First-principles data

* ScYSb (#129): r2SCAN+rVV10 (remark: the magnetic order is undecided) maximum local magnetic moment 0.29 μB, saturation magnetic polarisation J$_{s}$ 0.05 T, magnitude of the spin polarisation of the Fermi-level density of states 24 %, energy gain of the FM state over the most stable alternative spin configuration 1 meV per magnetic atom
* Ga$_{3}$Co$_{4}$Y$_{5}$(10$\bar{1}$) surface (#6): DFT (r2SCAN) specific surface energy 1.05 J m⁻²
* CsSc2Zr4N7 (P-6m2), (0001) surface: r2SCAN+rVV10 workfunction 2.09 eV
* UCaB$_{4}$C$_{4}$ (#128): DFT (r2SCAN) net magnetic moment μ 0.00 Bohr magnetons per atom
* GeS (#31): hybrid DFT (HSE06) calculated direct band gap 1.21 eV, calculated SOC-corrected band gap 1.20 eV; vs expt.: GeS (Pnma): smallest direct gap = 1.6 eV (single crystal, room-temperature absorption); GeS (phase not stated): band gap = 1.65 eV (indirect, bulk)
* MgRe2N4 (Cmc21): hybrid DFT (HSE06) calculated direct band gap 1.57 eV, calculated SOC-corrected band gap 1.01 eV
* TiGe$_{2}$Si$_{9}$N$_{16}$(10$\bar{1}$) surface (#6): DFT (r2SCAN) specific surface energy 1.96 J m⁻²
* ZrNb7In20 (Pmm2): DFT (r2SCAN) volume 21.9 A^3/atom
* NbSb (P63/mmc): DFT (r2SCAN) E$_{form}$ -0.20 eV/atom
* Cu$_{11}$NiGe$_{4}$(001) surface (#11): the study of adsorption in HSE06+D4 (starting from r2SCAN's structures) (remark: on one of two sides that nearly tie) H adsorption energy (HSE06+D4) -0.38 eV
* K$_{2}$TeO$_{3}$ (#147): r2SCAN+rVV10 E$_{ST}$(h⁺) 0.55 eV, position of the hole polaron level relative to the valence band edge 1.70 eV
* Cr4ReB3 (I4/mcm), (102) surface: DFT (r2SCAN) specific surface energy 2.72 J m⁻²
* ThHfN2 (R-3m): DFT (r2SCAN) E$_{form}$ -1.80 eV/atom
* 2H-WS$_{2}$ (#194), scheme: MBD-FI, parts: layers: HSE06 without dispersion (on r2SCAN+rVV10's structures) E$_{exf}$ (HSE06, no dispersion) -3.3 meV Å⁻²
* UNF3 (R-3c), (11-23) surface: r2SCAN+rVV10 IP 8.35 eV
* Al$_{5}$Ir$_{12}$Zr$_{9}$Cs$_{2}$Sb$_{2}$ (#115): DFT (r2SCAN) (remark: the magnetic order is undecided) net magnetic moment μ 0.18 Bohr magnetons per atom